According to LDA, a nanosheet of CuTe2Cl in P2_1/c (1 ML) has an ionization potential of 5.29 eV.

At the r²SCAN+rVV10 level, a nanosheet of SnPb3O4 in I4mm (3 ML) (remark: doubtful) shows an ionization potential of 2.96 eV.

At the PBEsol level, the 3C-GaP (110) surface (11.5 Å thick) shows an ionization potential of 5.30 eV. Measurements on it find an ionisation energy of 6.01 eV ((110) face).

At the rVV10 level, a sheet of MoSSe in P3m1 (2 layers) shows an ionization potential of 5.93 eV.

At the r²SCAN+rVV10 level, a sheet of Sc2Ge2S5 in P-3m1 (2 layers) shows an ionization potential of 6.14 eV.

At the PBE level, the YSc4N5 (100) surface in C2/m (13.9 Å thick) shows an ionization potential of 3.84 eV.

According to PBE, the Ni2O3 (0001) surface in R-3c (4.4 Å thick) has an ionization potential of 5.39 eV.

According to LDA, a (0001) film of CdSnO3 (about 15 Å thick (on the ordered crystal's own axes), with Mg for the outermost Cd) has an ionization potential of 6.40 eV.

At the TPSS level, a sheet of MgCl2 in Pmma (1 layer) shows an ionization potential of 7.64 eV.

According to r²SCAN+rVV10, the (100) surface of Ga3As2P in I-4m2 (4.0 Å film) has an ionization potential of 5.46 eV.

At the r²SCAN+D3(BJ) level, a nanosheet of HfZrS4 in C2/m (2 ML) shows an ionization potential of 6.72 eV.

According to HSE06, the (11-20) surface of LuF3 in P-3m1 (5.8 Å film) has an ionization potential of 9.87 eV.

At the PBEsol level, the InGaS2 (100) surface in Pmn2_1 (7.5 Å thick) shows an ionization potential of 5.88 eV.

At the PBE level, a thin (001)-oriented layer of GeO2 (around 7 Å in thickness) shows an ionization potential of 7.00 eV.

According to PBE, the β-CsCl (110) surface (7.3 Å thick) has an ionization potential of 5.34 eV. In the lab, CsCl (Pm-3m) shows an ionisation energy of 7.71 eV (photoelectric threshold).

According to LAK, the (11-20) surface of Cs2PtC2 in P-3m1 (11.5 Å film) has an ionization potential of 1.84 eV.

According to PBE+D3(BJ), the orthorhombic LaLuO3 (001) surface (11.6 Å thick) has an ionization potential of 4.76 eV.

According to r²SCAN+D3(BJ), a sheet of Hf2TiS6 in C2/m (1 layer) has an ionization potential of 6.50 eV.

At the PBEsol level, the InGa2Al2Sb5 (11-20) surface in R3m (8.8 Å thick) shows an ionization potential of 4.69 eV.

According to r²SCAN+rVV10, a nanosheet of ScBiSb2Te6 in Cm (2 ML) (remark: doubtful) has an ionization potential of 5.75 eV.

According to WC, the CSi7 (11-20) surface in P3m1 (3.6 Å thick) has an ionization potential of 5.02 eV.

According to PBEsol+D3, the (11-20) surface of Mg3P2 in P-3m1 (12.4 Å film) has an ionization potential of 4.16 eV.

At the r²SCAN level, a nanosheet of 2H-WTe2 (2 ML) shows an ionization potential of 4.75 eV.

According to HSE06@PBE, a thin (100)-oriented layer of LiBeAs (~9 Å thick, indexed on the ordered crystal's axes) has an ionization potential of 4.56 eV.